DFT results

## CsGeI3 [R3m]
DFT-HSE06 results
HSE06 energy penalty for displacements alternating between neighboring chains at the X point: 0.29 eV/Å²
energy cost of intrachain alternation at X (HSE06): 6.1 eV/Å²
smallest HSE06 force constant for octahedral tilting: 0.01 eV/Å² for each anion that moves

## cubic CsGeCl3
DFT-r2SCAN results
volume: 29 Å3/atom

## Pb [Fm-3m], mu star: 0.09
isotropic Eliashberg theory in r2SCAN results
Tc (iso. Eliashberg, r2SCAN): 8.1 K
superconducting gap in r2SCAN: 1.63 meV
experiment: superconducting temperature 7.19 K (fcc)

## GaAl3N4 [I-42m], oxygen substituting for nitrogen
r2SCAN, between its own band edges results
r2SCAN-only donor ionization energy, measured down from the CBM: 0.08 eV
acceptor ionization energy EA − E_VBM of the defect in plain r²SCAN: 3.97 eV
r2SCAN-only deepest defect level, measured from the nearer band edge: 0.08 eV

## zinc-blende GaP [F-43m]
DFT-r2SCAN results
DOS effective mass of electrons mde: 1.30 mₑ
density of states effective mass of holes mdh: 1.39 mₑ
static dielectric constant ε0: 11.4
experiment: static permittivity 11.1 (zincblende, 298 K)

## EuO [Fm-3m], valence: 2
DFT-PBEsol results
intra-atomic Coulomb energy U of the 4f states obtained by constraining occupation numbers: 6.50 eV

## cubic perovskite SrNbO3 [Pm-3m]
DFT-r2SCAN results
volume: 13 Å3/atom
experiment: SrNbO3 (Pnma): volume 13.07 Å³/atom (diffraction)

## KNa2Bi [Fm-3m], inversion: 0.34, field: 1.5
Kwant results
tunneling current per unit area: 6686.3 kA/cm²

## In3GaP4 [P-43m], thickness: 1500, lifetime: 10
DEVSIM results
power conversion efficiency of the tandem solar cell: 8.7 %
top-cell Jsc: 35.9 mA/cm²
Jsc of the Si subcell: 6.5 mA/cm²
top-cell open-circuit voltage: 0.77 V

## rock-salt EuS, low: 30, high: 60, field: 5
UppASD results
temperature-averaged magnetocaloric entropy change (30–60 K, 0–5 T): 7.5 J/(kg K)
−ΔSm,pk (0–5 T): 39.1 J/(kg K)
TC^MC: 11 K
experiment: Curie temperature 16.57 K (rock salt)

## Pb3Bi [Pm-3m], mu star: 0.09
isotropic Eliashberg theory in PBEsol with spin-orbit coupling results
superconducting temperature by isotropic Eliashberg theory with spin-orbit coupling: 8.9 K
superconducting gap with spin-orbit coupling: 1.91 meV

## KNbO3 [P4mm], kelvin: 425
dynamics in feram results
Curie temperature from feram simulations: 412 K
spontaneous polarization Ps at 425 K from feram: 0.0 μC cm⁻²